Simulation summary

r²SCAN+D4 gives cubic SiF4 in I-43m a cell volume per atom of 14.8 Å³/atom. In experiments on SiF4 (I-43m), the volume is 15.83 Å³/atom (diffraction).

r²SCAN predicts that cubic Ti4Fe3Rh in Im-3m has a cell volume per atom of 13.7 Å³/atom.

r²SCANh gives orthorhombic KLiZnCl4 in I222 a cell volume per atom of 26.2 Å³/atom.

r²SCAN+rVV10 predicts that tetragonal CaIn2Te4 in I-4 has a cell volume per atom of 36.3 Å³/atom.